Q: What does r2SCAN meta-GGA give for SrSi2O2 [P-3m1]?
A: The V/N is 17 A^3/atom.

Q: What does r2SCAN meta-GGA give for Ca2Ce4HfN8 [I4/mmm]?
A: The V/N is 16 A^3/atom.

Task: estimate the r²SCAN+rVV10 result for K2Ti3Te4 [C2/m].
Answer: area-normalized exfoliation energy 29.5 meV/Å² and exfoliation energy without dispersion correction 24.4 meV/Å²

Task: estimate the r2SCAN meta-GGA result for Cu6SnWS8 [P-4m2].
Answer: formation energy -0.4 eV atom⁻¹

Task: estimate the HSE06 hybrid DFT result for NiHf31O64 [Cmm2].
Answer: calculated band gap 2.9 eV

Q: What does r²SCAN+rVV10 give for the (001) surface of PdGaF7 [P-1]?
A: The semilocal ionization energy is 10.52 eV and the electron affinity E_ea calculated with a semilocal XC functional is 9.11 eV.

Q: What does r2SCAN meta-GGA give for HfFe6Si6 [Immm]?
A: The mass per unit volume is 6.99 g/cm^3, the energy relative to competing phases is 20 meV/atom, the cohesive energy per atom is 5.15 eV atom⁻¹ and the electronic density of states at the Fermi level N(E_F) is 0.47 per eV per atom.

Task: estimate the DFT (PBEsol) result for the (011) Rh3In5SiTe surface [Fmm2].
Answer: surface energy 1.1 J/m²

Task: estimate the r²SCAN+rVV10 result for a neutral Te-site vacancy in La5Ge2Te2 [Cmce] (Te-rich).
Answer: formation energy 4.7 eV

Task: estimate the r²SCAN+rVV10 result for Nd3AsSe3 [P213].
Answer: formation energy -2.1 eV atom⁻¹

Task: estimate the r2SCAN meta-GGA result for TiGe2O6 [Pbcn].
Answer: V/N 10 A^3/atom

Task: estimate the r2SCAN meta-GGA result for the (0001) ordered GeTe0.5Se0.5 surface [R3m].
Answer: surface energy 0.0 J/m²

Task: estimate the r²SCAN+rVV10 result for NaAl5Ge [P4/nmm].
Answer: magnetic moment 0.0 μB per atom

Q: What does HSE06 hybrid DFT give for In3GaO6 [R-3]?
A: The calculated band gap is 3.0 eV.

Task: estimate the r2SCAN meta-GGA result for CuHf3N3Se2 [R-3m].
Answer: compression modulus 157 GPa

Task: estimate the r2SCAN meta-GGA result for Ba3LaRu2Ta2O12 [Pn-3m].
Answer: V/N 13 A^3/atom

Task: estimate the r²SCAN+rVV10 result for Bi3Mo4As3Te8 [P3].
Answer: formation energy -0.1 eV atom⁻¹

Task: estimate the r2SCAN meta-GGA result for cubic Cu3N.
Answer: magnetic moment 0.0 μB per atom

Task: estimate the HSE06 with spin-orbit coupling where it matters, averaged at 300 K, over all directions result for SrAl2Te4 [I422].
Answer: ⟨m_h*⟩ (HSE06) 0.53 m₀

Q: What does r2SCAN meta-GGA give for the (110) ZnGa2SnN4 surface [Pc] (remark: may be polar)?
A: The surface energy is 1.7 J/m².

Q: What does HSE06 hybrid DFT give for BaGeSiO5 [P21/c]?
A: The V/N is 16 A^3/atom.

Q: What does HSE06 hybrid DFT give for Cs2KHgInTeS3 [P21/c]?
A: The calculated band gap is 2.5 eV.

Task: estimate the r²SCAN+U result for Li7Ti4O12 [P2/m].
Answer: mass per unit volume 3.36 g/cm^3, energy relative to competing phases 74 meV/atom and electronic density of states at the Fermi level N(E_F) 0.37 per eV per atom

Task: estimate the r²SCAN+rVV10 result for AlO(OH) [Cmc21].
Answer: compression modulus 118 GPa
Experiment gives AlO(OH) (Pmn21) a bulk modulus of 152 GPa (powder, static compression).

Q: What does r2SCAN meta-GGA give for the (0001) Ba8Zn9Al2Si35 surface [R3]?
A: The surface energy is 0.8 J/m².

Q: What does HSE06 with spin-orbit coupling give for Ba3SrCu8Te8 [Pm]?
A: The calculated band gap is 1.2 eV.

Task: estimate the HSE06 hybrid DFT result for calcium-ferrite-type CaGa2O4 [Pnma].
Answer: calculated band gap 5.1 eV

Task: estimate the r2SCAN meta-GGA result for CaScIr [P4/nmm].
Answer: compression modulus 67 GPa

Task: estimate the r²SCAN+rVV10 result for the (0001) KY3Te4 surface [R-3m].
Answer: surface energy 0.5 J/m²

Q: What does r²SCAN+rVV10 give for Y4Si9 [P-6]?
A: The formation energy is -0.5 eV atom⁻¹.

Q: What does r2SCAN meta-GGA give for Sr2NiRuO6 [I4/m]?
A: The mass per unit volume is 6.05 g/cm^3, the energy relative to competing phases is 43 meV/atom, the cohesive energy per atom is 5.17 eV atom⁻¹ and the electronic density of states at the Fermi level N(E_F) is 0.56 per eV per atom.

Task: estimate the r²SCAN+rVV10 result for the (100) CuHgAlTe3 surface [C222].
Answer: surface energy 0.3 J/m²